- Ru3Co2Ni (No. 156): DFT (LDA) net spin moment 0.57 μB/atom
- rock-salt HfN (Fm-3m), As substituting for N, 1 in 27: DFT-r2SCAN cell parameter a 4.563 Å, average distance from the dopant site to its 6 nearest neighbors 2.471 Å, volume change per atom 2.516 %
- Y12SiGeTe6Se4 (C2/m): DFT-r2SCAN ΔE_f -1.71 eV atom⁻¹
- Ca2RuAg3O6 (No. 12): DFT-PBEsol (remark: not the ground state; doubtful: the moment doesn't fit the electron count, so bands are partly filled on this k-mesh) near-Fermi-level density of states (DOS, window half-width ≈ 0.4 eV) 0.266 states/eV per atom, spin polarization near the Fermi level 33.98 %, highest spin magnetic moment among all atomic sites 1.544 μB
- Fe4PdNi7 (No. 2), neutral vacancy on the Ni sublattice (V_Ni) (site 1 of 4), 24-atom supercell: r2SCAN+rVV10 near-Fermi-level density of states (DOS, window half-width ≈ 0.4 eV) 0.773 states/eV per atom, spin polarization near the Fermi level -62.81 %, cell spin magnetic moment 33.99 μB, highest spin magnetic moment among all atomic sites 3.152 μB
- Ca2AgCu3Sn4 (No. 115), neutral antisite Cu on the Sn sublattice (Cu_Sn) (site 1 of 3), 30-atom supercell: DFT-PBEsol near-Fermi-level density of states (DOS, window half-width ≈ 0.4 eV) 0.410 states/eV per atom
- (100)-oriented CaAlSiN3 surface (No. 4), 9.8 Å thick film: N12-SX E_vac − E_CBM 1.03 eV
- Li2HfBr6 (No. 162): rev-vdW-DF2 theoretical band gap E_g 3.10 eV
- (001)-oriented SbP5 surface (No. 11), 5.4 Å thick film: DFT-PBEsol ionization energy 4.75 eV
- Sc4RhPd2Ga (No. 166), Pd-site Cu (Cu_Pd), 1 out of 8: r2SCAN+SOC substitution energy 1.15 eV
- Y4Ge7 (No. 4), Ge-site Sn (Sn_Ge) (site 2 of 7), 1 out of 28: DFT-r2SCAN theoretical E_LUMO − E_HOMO 0.000 eV
- TaNb2Ge2 (P4/mbm): DFT-r2SCAN density ρ 10.24 g/cm^3, mean nearest-neighbour (NN) spacing 2.607 Å, cell parameter a 6.834 Å, c-axis length 3.555 Å, mean separation ⟨d⟩ between tantalum and its 4 closest neighbors 2.668 Å
- Hf2VC3 (No. 139), C-site P (P_C) (next to 2 Hf and 4 V), 1 out of 15: DFT-r2SCAN cell parameter a 3.230 Å, c-axis length 13.59 Å, average distance from the dopant site to its 6 nearest neighbors 2.478 Å, volume change per atom 3.698 %
- Sc2Sn3Bi (No. 141), Sn-site Zn (Zn_Sn) (next to 2 Bi, 6 Sc and 4 Sn), 1 out of 12: r2SCAN+rVV10+SOC near-Fermi-level density of states (DOS, window half-width ≈ 0.4 eV) 0.440 states/eV per atom
- (10-10)-oriented La2Pd6Al surface (No. 164), 19.8 Å thick film: HSE12s theoretical band gap E_g 0.00 eV
- MgC2, thin (110)-oriented layer, roughly 14 Å in thickness, outermost C sites occupied by Si: DFT-PBEsol ionization energy 5.39 eV
- InGa2Sn (P4/nmm), (100) surface, 9.8 Å film: DFT (LDA) (remark: doubtful: it includes the strain energy of another functional's geometry) surface formation energy 0.51 J/m²
- KTaO3 (No. 12): DD-RSH-CAM theoretical width of the largest electronic gap close to E_F 7.747 eV, theoretical E_LUMO − E_HOMO 7.747 eV [experiment: KTaO3 (Pm-3m): band gap 3.6 eV (powder, diffuse reflectance absorption spectroscopy)]
- WMoSiGe3 (Cm): DFT-PBEsol near-Fermi-level density of states (DOS, window half-width ≈ 0.4 eV) 0.222 states/eV per atom
- Mn2Fe3Pt3Ni8 (No. 6), Mn-site Mo (Mo_Mn) (next to 1 Fe, 1 Mn, 8 Ni and 2 Pt), 1 out of 4: MACE-MPA-0 (machine-learned potential) substitution energy 0.22 eV
- V2Cr2Al5 (No. 71): PBEsol+SOC net spin moment 0.20 μB/atom
- YPd2Si (Pnma), (100) surface, 7.3 Å film: DFT-r2SCAN mean nearest-neighbour (NN) spacing 2.552 Å, distance between the top and bottom atomic planes of the slab 5.888 Å, min. internuclear distance 2.409 Å
- (010)-oriented Ca2AuGa surface (No. 38), 6.1 Å thick film: DFT-PBEsol WF 3.20 eV
- InSbGeTe4 (No. 160), 2D sheet, layer count 2: DFT-r2SCAN (remark: doubtful) ionization energy 5.47 eV
- Cd4HgSTe4 (No. 160), S-site Se (Se_S), 1 out of 4: DFT-r2SCAN substitution energy -0.09 eV
- Ru (No. 166): PBEsol+DMFT theoretical band gap E_g 0.00 eV [experiment: Ru (P63/mmc): band gap 0 eV (a metal, no gap)]
- (010)-oriented NiCu5Al4 surface (No. 8), 4.1 Å thick film: DFT-HSE06 near-Fermi-level density of states (DOS, window half-width ≈ 0.2 eV) 0.387 states/eV per atom
- Cd4Zn3S4Se3 (R3m), Br substituting for S (site 3 of 4), 1 in 12: DFT-HSE06 theoretical width of the largest electronic gap close to E_F 1.373 eV, theoretical E_LUMO − E_HOMO 0.000 eV
- ZrNb2Mo2 (No. 63): DFT-r2SCAN V/N 17.7 Å³ per atom
- VFe4Al3 (P4/mmm), Cu substituting for Fe (14-fold site), 1 in 16: DFT-r2SCAN (remark: doubtful) near-Fermi-level density of states (DOS, window half-width ≈ 0.4 eV) 0.601 states/eV per atom, spin polarization near the Fermi level -39.07 %, cell spin magnetic moment 6.4 μB, highest spin magnetic moment among all atomic sites 1.991 μB
- Ta3CrSe8 (No. 187), Ta-site Sb (Sb_Ta) (site 2 of 2), 1 out of 9: rVV10 (remark: not the ground state) near-Fermi-level density of states (DOS, window half-width ≈ 0.4 eV) 0.604 states/eV per atom, spin polarization near the Fermi level 14.47 %, highest spin magnetic moment among all atomic sites 2.377 μB
- Au2CuPbTe4 (No. 42): HSEsol theoretical band gap E_g 0.00 eV